Simulation summary

zinc blende cadmium monosulfide (F-43m)
functional: r2SCAN
average volume per atom: 25.4 A^3/atom
measured: volume 24.81 Å³/atom (diffraction)

Sr3Fe2O4Cl2 (I4/mmm)
functional: r²SCAN+rVV10
average volume per atom: 15.8 A^3/atom

Ni3PtFe3Mn (P-4m2)
functional: PBEsol
average volume per atom: 11.4 A^3/atom

In5ScB2N8 (P3m1)
functional: PET-OMat-S (machine-learned potential)
average volume per atom: 13.6 A^3/atom